ordered Cd0.5Zn0.5S (P63mc, No. 186); PET-OMat-S (machine-learned potential); mean atomic volume: 23.1 Å³/atom
InOBr (Pmmn); PET-OMat-S+D3(BJ) (machine-learned potential); mean atomic volume: 21.7 Å³/atom
Ta3V2C5 (Immm, No. 71); PBEsol; mean atomic volume: 10.2 Å³/atom
Li2TaSbO6 (R-3, No. 148); MACE-MPA-0 (machine-learned potential); mean atomic volume: 10.9 Å³/atom
Ti4CN3 (C2/m, No. 12); SevenNet-0 (machine-learned potential); mean atomic volume: 9.7 Å³/atom
Sc2CO (R-3m, No. 166); PBEsol; mean atomic volume: 11.7 Å³/atom
ordered HfSTe0.5Se0.5 (P-1, No. 2); PBE+D3(BJ) (remark: doubtful: it relaxed to a cell whose proportions differ from the given one's by over 8%); mean atomic volume: 24.4 Å³/atom
AgBiO3 (R-3); PBEsol; mean atomic volume: 14.4 Å³/atom [observed: volume = 14.81 Å³/atom (diffraction)]
SnPt2Se6 (C2/m, No. 12); PBE+D3(BJ); mean atomic volume: 21.5 Å³/atom
CsCl-type RbI (Pm-3m); SevenNet-0+D3(BJ) (machine-learned potential); mean atomic volume: 41.7 Å³/atom [observed: RbI (Fm-3m): volume = 49.21 Å³/atom (diffraction)]
Si2GeC (Cm, No. 8); PBEsol; mean atomic volume: 14.9 Å³/atom
RhCo3Ni (Imm2, No. 44); MACE-MPA-0 (machine-learned potential); mean atomic volume: 11.8 Å³/atom
ordered Mg0.5Zn0.5O (Cmmm, No. 65); PET-OMat-S (machine-learned potential); mean atomic volume: 12.9 Å³/atom
CuZr2 (I4/mmm); EAM (force field); mean atomic volume: 19.8 Å³/atom [observed: volume = 19.33 Å³/atom (diffraction)]
CdO (Fm-3m, No. 225); PBEsol; mean atomic volume: 13.0 Å³/atom [observed: volume = 12.94 Å³/atom (diffraction)]
W2C (Pbcn, No. 60); PET-OMAD-S (machine-learned potential); mean atomic volume: 12.3 Å³/atom
SnCuO2 (P4mm, No. 99); LDA; mean atomic volume: 14.9 Å³/atom
Ge2Sb2Te5 (Cm, No. 8); PET-OMat-S (machine-learned potential); mean atomic volume: 32.3 Å³/atom
KBi2 (I41/amd); PBEsol; mean atomic volume: 35.0 Å³/atom
anatase IrO2 (I41/amd); PBEsol; mean atomic volume: 12.0 Å³/atom [observed: IrO2 (P42/mnm): volume = 10.68 Å³/atom (diffraction)]
ordered NiHf0.5Ti0.5O3 (R3, No. 146); CHGNet 0.3.0 (machine-learned potential); mean atomic volume: 10.9 Å³/atom
InGaNAs (Pm); SevenNet-l3i5 (machine-learned potential); mean atomic volume: 19.2 Å³/atom
Fe2B (I4/mcm, No. 140); PBEsol; mean atomic volume: 8.6 Å³/atom [observed: volume = 9.24 Å³/atom (diffraction)]
fcc Ni; r2SCAN; mean atomic volume: 10.5 Å³/atom [observed: volume = 10.94 Å³/atom (diffraction)]